Compound & Symmetry & System & Method & Remark & Result & lab value \\
\hline
zinc-blende GaAs & F-43m & - & PBE & - & atomic volume 24.0 A^3/atom & volume = 22.59 Å³/atom (diffraction) \\
Co5Fe6V & #65 & - & PBE & doubtful & distance from Co to its farthest first-shell neighbor 2.481 Å & - \\
CdTeMoO6 & #113 & (001)-plane biaxial strain: -4.5% & rev-vdW-DF2 & - & lattice parameter a 5.062 Å; length of lattice vector c 9.387 Å; D_calc 5.964 g/cc; average nearest-neighbour interatomic distance 1.874 Å; shortest Mo nearest-neighbour distance 1.733 Å; distance from Mo to its farthest first-shell neighbor 1.840 Å & unstrained CdTeMoO6 (tetragonal, P-421m): a = 5.284 Å, density = 5.59 g/cm³ (directly measured density) \\
ordered SrHf0.5Zr0.5O3 & #12 & - & PBE & doubtful: it includes the strain energy of another functional's geometry & E_form -3.51 eV atom⁻¹ & - \\
BiCoZr & #216 & +1.5% [110] uniaxial strain, lateral dimensions fixed & PBEsol & - & softest optical mode frequency at q = 0 (negative if unstable) 171.8 cm⁻¹; average high-frequency dielectric constant 20.39; zero-frequency electronic refractive index (directional average) 4.516 & - \\
PbSiGe2 & #25 & - & rev-vdW-DF2 & - & atomic volume 27.2 A^3/atom & - \\
Ni2PtTeO6 & #146 & -2.4% [11-20] uniaxial strain, lateral dimensions fixed & PBE & - & net spin moment 0.40 μ_B/atom & - \\
ordered PbHf0.5Ti0.5O3 & #99 & (001)-plane biaxial strain: -1% & PBEsol & - & theoretical band-gap energy 2.45 eV & - \\
rock-salt NbC & #225 & ε_biax = -2.4% in the (001) plane, all other strains zero & PET-OMat-S (machine-learned potential) & without LO-TO splitting & top zone-centre optical mode 563 cm⁻¹ & unstrained NbC (Fm-3m): zone-centre TO phonon = 17 THz (zone-centre optical mode, TO and LO not distinguished) \\
InLiTe2 & #160 & (0001)-plane biaxial strain: -1% & PBEsol & - & lattice strain perpendicular to the (0001) planes 0.881 % & - \\
wurtzite H4NF & - & (0001)-plane biaxial strain: +1% & LDA & - & lattice strain perpendicular to the (0001) planes -1.378 % & - \\
ZrNbCN & #123 & -1.5% [100] uniaxial strain, lateral dimensions fixed & PBEsol & - & total density of states (TDOS) at EF 0.348 states/eV per atom; average vF 7.938 10⁵ m/s; ΔE vs. the undeformed cell 4.703 meV per atom; σ_uniaxial (tensile > 0) -8.591 GPa & - \\
Au3RbS2 & #12 & -0.75% [010] uniaxial strain & r2SCAN & doubtful & directional harmonic mean hole mass ⟨1/mh*⟩⁻¹ 0.412 m_e & - \\
La2CaS4 & #122 & ε_biax = +2% in the (001) plane, all other strains zero & PBEsol & without LO-TO splitting & top zone-centre optical mode 274 cm⁻¹ & - \\
NbZr5 & #47 & - & PBE & - & lattice parameter a 3.086 Å; unit-cell parameter b 4.642 Å; length of lattice vector c 9.278 Å; D_calc 6.858 g/cc; average nearest-neighbour interatomic distance 3.019 Å & - \\
ZnCdMgO3 & #4 & ε_biax = +3% in the (001) plane, all other strains zero & PBEsol & doubtful: it relaxed to a cell whose proportions differ from the given one's by over 8% & directional harmonic mean hole mass ⟨1/mh*⟩⁻¹ 0.630 m_e; ΔE vs. the undeformed cell 19.28 meV per atom; avg. in-plane stress (+ = tension) 7.641 GPa & - \\
La2OSe2 & - & 2D sheet & optB88-vdW & - & electron affinity 4.77 eV & - \\
AlInO3 & #161 & - & SevenNet-l3i5 (machine-learned potential) & without LO-TO splitting & top zone-centre optical mode 669 cm⁻¹ & - \\
RuCo & #221 & - & RPBE & - & atomic volume 12.8 A^3/atom & - \\
2H-AlP & - & - & r²SCAN0 & - & theoretical band-gap energy 3.58 eV & AlP (zincblende, F-43m): band gap = 2.45 eV (298 K, indirect) \\
TiBaO3 & #221 & lattice fixed to that of BaSnO3 & HSEsol & - & theoretical band-gap energy 2.85 eV & unstrained TiBaO3 (Pm-3m): band gap = 3.41 eV (thermal gap from high-temperature equilibrium conductivity (above 600 C), conductivity minimum vs PO2) \\
Ga2CS & #156 & - & PET-OMAD-S (machine-learned potential) & - & atomic volume 15.8 A^3/atom & - \\
ThCr2Si2-type Co2PrSi2 & #139 & (001)-plane biaxial strain: -0.8% & PBE & doubtful & net spin moment 0.39 μ_B/atom & - \\
MoNbTiN3 & #44 & - & PBE & - & D_calc 7.562 g/cc; average nearest-neighbour interatomic distance 2.120 Å; lattice parameter a 3.021 Å; unit-cell parameter b 4.324 Å; length of lattice vector c 9.371 Å; mean bond length between the Mo site and its 6 nearest neighbours 2.204 Å & - \\